First-principles data

Calculations on Mg3B5C in P-62m with DFT (r2SCAN) yield a mean atomic volume of 9.1 A^3/atom. Calculations on orthorhombic B2IrLu in Pnma, no. 62 with DFT (r2SCAN) yield a mean atomic volume of 12.0 A^3/atom. Calculations on trigonal BaGaHSn in P3m1, no. 156 with r2SCAN+rVV10 yield a mean atomic volume of 23.8 A^3/atom. With r2SCAN+rVV10, we obtain for TlMgCl3 in Pm-3m a mean atomic volume of 24.1 A^3/atom. Calculations on BaAu2O4 in I41/a with DFT (r2SCAN) yield a mean atomic volume of 15.4 A^3/atom. In experiments on it, the volume is 15.14 Å³/atom (diffraction). With DFT (r2SCAN), we obtain for trigonal K7RbSnZn in P3m1, no. 156 a mean atomic volume of 64.0 A^3/atom. Calculations on Li3MgZn2Sb3 in Imm2 with rev-vdW-DF2 yield a mean atomic volume of 22.4 A^3/atom. With r2SCAN+rVV10, we obtain for trigonal ScTe2Zr in P-3m1, no. 164 a mean atomic volume of 24.4 A^3/atom. Calculations on rhombohedral Ca3H12NaRh3 in R-3m, no. 166 with DFT (r2SCAN) yield a mean atomic volume of 12.1 A^3/atom. With DFT (r2SCAN), we obtain for triclinic Mo2O15Te2W in P1, no. 1 (treated as non-magnetic) a mean atomic volume of 12.3 A^3/atom. With vdW-DF3-opt2, we obtain for rhombohedral zinc phosphorus triselenide (Zn2P2Se6) in R-3, no. 148 a mean atomic volume of 22.6 A^3/atom. With DFT (r2SCAN), we obtain for ThRh6As4 in P-6m2 a mean atomic volume of 15.9 A^3/atom.